Computed values

## Cr3N (P312), Vac_Cr (q = 0) defect, 24-site supercell
GGA-PBEsol results
density of states within about 0.4 eV of the Fermi level: 0.984 states/eV per atom

## Ag7AuSn (Imm2)
PBEsol+D3(BJ) results
density of states within about 0.4 eV of the Fermi level: 0.275 states/eV per atom

## Pt2S3 (C2/m), Se_S defect (site 3 of 3), 1 in every 18 substituted
r2SCAN+D3(BJ) results
density of states within about 0.4 eV of the Fermi level: 0.224 states/eV per atom

## Ag6Al (R-3)
rVV10 results
density of states within about 0.4 eV of the Fermi level: 0.281 states/eV per atom

## PdBiSe (P213)
r²SCAN results
density of states within about 0.4 eV of the Fermi level: 0.397 states/eV per atom

## Ti6Co7Al16 (Fm-3m), Rh_Co defect (site 1 of 2), 1 in every 7 substituted
GGA-PBEsol results
density of states within about 0.4 eV of the Fermi level: 0.722 states/eV per atom

## RbF2 (I4/mmm), Cl_F defect, 1 in every 16 substituted
HSE results
density of states within about 0.4 eV of the Fermi level: 0.763 states/eV per atom

## AuCr4GaS8 (F-43m), Co_Au defect, 1 in every 4 substituted
r²SCAN results
remark: not the ground state
density of states within about 0.4 eV of the Fermi level: 0.165 states/eV per atom
net spin moment of the cell: 50.02 μB
largest spin moment on one atom: 2.882 μB

## PdSnF6 (P-31c)
optPBE-vdW results
remark: doubtful: the average over energy may be far from the value at the Fermi level itself, and can even change the other way
density of states within about 0.4 eV of the Fermi level: 0.620 states/eV per atom

## Cu2Al5 (R-3m), Ga_Al defect (next to 12 Al), 1 in every 35 substituted
HSE results
density of states within about 0.4 eV of the Fermi level: 0.291 states/eV per atom

## Sc2Ni3Sn2 (R3m)
HSE results
density of states within about 0.4 eV of the Fermi level: 0.520 states/eV per atom

## Ta7MoSi4 (C2), middle impurity pair
GGA-PBEsol results
density of states within about 0.4 eV of the Fermi level: 0.628 states/eV per atom
interaction energy of the pair (negative for attraction): -0.053 eV

## InGa4P2N2Sb (Imm2)
WC results
density of states within about 0.4 eV of the Fermi level: 0.171 states/eV per atom

## AgCuIn2Bi2 (F222)
BEEF-vdW results
density of states within about 0.4 eV of the Fermi level: 0.382 states/eV per atom

## Ge7SiC4 (P3m1), neutral C vacancy (site 1 of 4), 36-atom cell
GGA-PBEsol results
density of states within about 0.4 eV of the Fermi level: 0.154 states/eV per atom

## Bi3SeS3 (P2_1/m)
rev-vdW-DF2 results
density of states within about 0.4 eV of the Fermi level: 0.266 states/eV per atom

## skutterudite SrPt4Ge12
vdW-DF-cx results
density of states within about 0.4 eV of the Fermi level: 0.475 states/eV per atom

## CuSO4 (P-42c), O_i (q = 0) defect, 24-site supercell
r²SCAN results
density of states within about 0.4 eV of the Fermi level: 0.030 states/eV per atom
spin polarisation near the Fermi level: -77.85 %
net spin moment of the cell: 4 μB
largest spin moment on one atom: 0.679 μB

## PtPd3Cu3 (R-3), Vac_Pd (q = 0) defect, 28-site supercell
r2SCAN+SOC results
density of states within about 0.4 eV of the Fermi level: 0.823 states/eV per atom

## Ta2Mo2S3Se5 (Cm)
rev-vdW-DF2 results
density of states within about 0.4 eV of the Fermi level: 0.382 states/eV per atom

## Sr2LaFe3O9 (P-3m1)
GGA-PBEsol results
density of states within about 0.4 eV of the Fermi level: 0.329 states/eV per atom
spin polarisation near the Fermi level: -49.69 %
largest spin moment on one atom: 2.615 μB
experiment: Sr2LaFe3O9 (P-3c1): ordered moment 3.28 μB (for Fe, 5 K, neutron powder diffraction)

## ordered Ba0.5Sr0.125Ca0.375 (P4/mmm), Zr_Sr defect, 1 in every 4 substituted
r²SCAN results
density of states within about 0.4 eV of the Fermi level: 1.529 states/eV per atom

## SrPt3Si2 (P6/mmm)
AM05 results
density of states within about 0.4 eV of the Fermi level: 0.463 states/eV per atom
shear modulus (Hill average): 54.60 GPa
Young's modulus (Hill average): 146.4 GPa
elastic constant C11: 194.3 GPa
elastic constant C12: 110.5 GPa
elastic constant C13: 124.7 GPa

## Mn3Ga (P2_1/m), Ge_Ga defect, 1 in every 8 substituted
r²SCAN results
remark: doubtful: the cell isn't fully relaxed
density of states within about 0.4 eV of the Fermi level: 0.766 states/eV per atom
spin polarisation near the Fermi level: 1.97 %
net spin moment of the cell: 0.482 μB
largest spin moment on one atom: 3.730 μB